[WC] Rh2 Ta1 W3 (Fmm2): electronic DOS in a window of about ±0.2 eV centered on the Fermi energy = 0.957 states/eV per atom
[DFT (PBEsol)] LaYAl2 (Amm2) (remark: without LO-TO splitting): highest phonon wavenumber at q = 0 (without LO–TO splitting) = 328 1/cm
[hybrid DFT (HSE06)] Si1 Ta2 (P-3m1): cell volume per atom = 17 Å3/atom
[r2SCAN+D3(BJ)] Al2Te3 (Cc): calculated lowest direct band-gap energy E_dir = 1.902 eV; vs experiment: Al2Te3 (wurtzite, P63mc): optical gap 2.2 eV (300 K)
[DFT (PBEsol)] Zr3MoIr2 (Cmmm): cell volume per atom = 17 Å3/atom
[r2SCAN+rVV10] ordered In0.5Ga0.5Te (P3m1): E_f = -0.4 eV atom⁻¹
[BEEF-vdW] Ge1 Ni3 Pd3 Si2 (P-6): E_f = -0.5 eV atom⁻¹
[MACE-MPA-0 (machine-learned potential)] Co1 Ga1 Ni2 (P4/mmm), cell parameters taken from PtNi2Ga: lowest optical-branch frequency at the BZ center (negative for an imaginary mode) = 106.6 1/cm
[EAM (force field)] Mg2 Pb3 (R-3m), sheared by +2.4% between the [0001] and [11-20] axes (remark: doubtful: it relaxed to a cell whose proportions differ from the given one's by over 8%): lowest optical-branch frequency at the BZ center (negative for an imaginary mode) = 22.22 1/cm
[DFT (PBEsol)] As1 Ga3 In2 Sb4 (Imm2): compression modulus = 50 GPa
[RS-DDH] Ga2 Mg1 S1 Se1 Te2 (P1): calculated lowest direct band-gap energy E_dir = 2.479 eV
[hybrid DFT (HSE06)] N1 Zn1 Zr2 (P63/mmc): calculated Eg = 0.0 eV
[r2SCAN+rVV10] Zr2Pt2Se7Te (P3m1), +0.5% uniaxial strain along [1-100]: electronic DOS in a window of about ±0.4 eV centered on the Fermi energy = 0.195 states/eV per atom
[hybrid DFT (HSE06)] TaNSe (C2/m): mass density = 7.287 g/cm^3, nearest-neighbor distance averaged over all atoms = 2.106 Å, lattice parameter along the a axis = 13.21 Å, unit cell dimension b = 3.836 Å, c-axis lattice parameter = 9.886 Å, β angle of the conventional unit cell = 94.68 deg
[hybrid DFT (HSE06)] C2 Hf1 Si1 (P63mc): calculated lowest direct band-gap energy E_dir = 1.783 eV
[DFT (PBEsol)] GaAlN2 (P4/mmm), +3% uniaxial strain along [100], other dimensions held: lowest optical-branch frequency at the BZ center (negative for an imaginary mode) = 204.7 1/cm, mean high-frequency relative permittivity = 6.751, n∞ (orientational average) = 2.598; vs experiment: Al0.5Ga0.5N (alloy, P63mc): electronic permittivity 4.4 (film, in the basal plane, infrared ellipsometry)